Computed values

Within LDA, In<sub>2</sub>AlBN<sub>4</sub> [P-6m2, #187] is found to have a N(E) within ~0.2 eV of E<sub>F</sub> of 0.034 states/eV per atom.
Within r²SCAN+rVV10, WMo [Cmm2] is found to have a N(E) within ~0.2 eV of E<sub>F</sub> of 0.503 states/eV per atom.
Sr2CuPd3P4 [P-4m2] (+3% biaxial strain in the (001) plane) was studied in HSE (remark: doubtful), where its N(E) within ~0.2 eV of E<sub>F</sub> equals 0.350 states/eV per atom.
Within GGA-PBEsol, cubic YSn<sub>3</sub> (remark: doubtful) is found to have a N(E) within ~0.2 eV of E<sub>F</sub> of 0.485 states/eV per atom.
Within N12, the Ca-Mg-La-Ir compound CaMg<sub>3</sub>La<sub>2</sub>Ir<sub>4</sub> [C222, #21] is found to have a N(E) within ~0.2 eV of E<sub>F</sub> of 0.433 states/eV per atom.
Within BEEF-vdW, the Fe-Co-Sn compound Fe<sub>4</sub>CoSn<sub>2</sub> [R-3m, #166] is found to have a N(E) within ~0.2 eV of E<sub>F</sub> of 0.637 states/eV per atom, a spin polarization ratio near the Fermi energy of -17.60 % and a maximum local spin moment of 2.498 μB.
Within SOGGA, NiAg2CuIn2 [P3m1] is found to have a N(E) within ~0.2 eV of E<sub>F</sub> of 0.324 states/eV per atom.
In experiments on unstrained Ni0.5Pt0.5 (alloy, Fm-3m), the ordered moment is 0.28 μB (for Ni, magnetic diffuse neutron scattering). NiPt [Amm2] (+1% uniaxial strain along [001]) was studied in PBEsol+SOC, where its N(E) within ~0.2 eV of E<sub>F</sub> equals 1.728 states/eV per atom, its maximum local spin moment equals 0.753 μB and its highest atom-resolved orbital moment m<sub>L</sub> in absolute value equals 0.105 μB.
Within GGA-PBEsol, WPt2Se4STe [Cm] is found to have a N(E) within ~0.2 eV of E<sub>F</sub> of 0.439 states/eV per atom.
titanium vanadium nitride (TiVN<sub>2</sub>) [C2/m, #12] (uniaxially strained by +0.75% along [001]) was studied in WC, where its N(E) within ~0.2 eV of E<sub>F</sub> equals 0.369 states/eV per atom, its strain energy equals 0.636 meV/atom and its uniaxial stress (tension positive) equals 3.065 GPa.
Within HSE, chromium vanadium phosphide (CrV<sub>3</sub>P<sub>4</sub>) [Pm, #6] (biaxial ε<sub>∥</sub> = +2%, (001) plane) is found to have a N(E) within ~0.2 eV of E<sub>F</sub> of 0.430 states/eV per atom, a strain energy of 8.112 meV/atom and a half-trace of the in-plane stress tensor (compression negative) of 4.307 GPa.
Within mBEEF, Mn<sub>2</sub>B<sub>2</sub>Si [Cmmm, #65] is found to have a N(E) within ~0.2 eV of E<sub>F</sub> of 0.311 states/eV per atom.
the Hf-Ru-Fe compound Hf<sub>3</sub>Ru<sub>2</sub>Fe [P4/mmm, #123] (at p = 12 GPa) was studied in r²SCAN, where its N(E) within ~0.2 eV of E<sub>F</sub> equals 0.256 states/eV per atom, its spin polarization ratio near the Fermi energy equals 27.46 % and its maximum local spin moment equals 0.821 μB.
zinc antimonide (ZnSb<sub>2</sub>) [P-3m1, #164] was studied in r²SCAN, where its N(E) within ~0.2 eV of E<sub>F</sub> equals 0.408 states/eV per atom and its average electron speed at the Fermi level equals 8.984 10⁵ m/s.
Within MS2, SnTe3 [P4/nmm] (on the lattice of PbTe3) (remark: doubtful) is found to have a N(E) within ~0.2 eV of E<sub>F</sub> of 0.484 states/eV per atom.
the Pd-Pt-Ni compound Pd<sub>3</sub>Pt<sub>2</sub>Ni<sub>3</sub> [R3m, #160] (at p = 8 GPa) was studied in GGA-PBEsol, where its N(E) within ~0.2 eV of E<sub>F</sub> equals 1.536 states/eV per atom, its spin polarization ratio near the Fermi energy equals -52.38 % and its maximum local spin moment equals 0.816 μB.
calcium cobalt antimonide (CaCoSb<sub>2</sub>) [P4/nmm, #129] (at p = 4 GPa) was studied in LDA, where its N(E) within ~0.2 eV of E<sub>F</sub> equals 0.583 states/eV per atom, its spin polarization ratio near the Fermi energy equals 8.11 %, its maximum local spin moment equals 0.484 μB and its μ<sub>orb</sub> of the most magnetic element equals 0.035 μB.
TaSi<sub>2</sub> (tantalum disilicide) [C2/m, #12] (uniaxially strained by -1% along [001]) was studied in GGA-PBEsol, where its N(E) within ~0.2 eV of E<sub>F</sub> equals 0.544 states/eV per atom, its strain energy equals 1.288 meV/atom and its uniaxial stress (tension positive) equals -2.500 GPa.
Within GGA-PBEsol, the Ti-Sn compound TiSn [I4/mmm, #139] is found to have a N(E) within ~0.2 eV of E<sub>F</sub> of 0.964 states/eV per atom and an average electron speed at the Fermi level of 3.224 10⁵ m/s.
Ga<sub>2</sub>Al<sub>2</sub>N<sub>3</sub>P [R3m, #160] was studied in LDA, where its N(E) within ~0.2 eV of E<sub>F</sub> equals 0.091 states/eV per atom.
the Ta-Ag compound Ta<sub>2</sub>Ag [Fmmm, #69] was studied in r²SCAN+rVV10, where its N(E) within ~0.2 eV of E<sub>F</sub> equals 0.628 states/eV per atom and its average electron speed at the Fermi level equals 4.705 10⁵ m/s.
cobalt nickel silicide (CoNiSi<sub>2</sub>) [Pmc2<sub>1</sub>, #26] (biaxial ε<sub>∥</sub> = +1%, (001) plane) was studied in WC, where its N(E) within ~0.2 eV of E<sub>F</sub> equals 0.336 states/eV per atom.
Within HSE, TaW2 [Fd-3m] is found to have a N(E) within ~0.2 eV of E<sub>F</sub> of 0.507 states/eV per atom.
Within HSE, zinc copper sulfide (Zn<sub>3</sub>CuS<sub>4</sub>) [P-43m, #215] (remark: doubtful: the average over energy may be far from the value at the Fermi level itself, and can even change the other way) is found to have a N(E) within ~0.2 eV of E<sub>F</sub> of 0.424 states/eV per atom.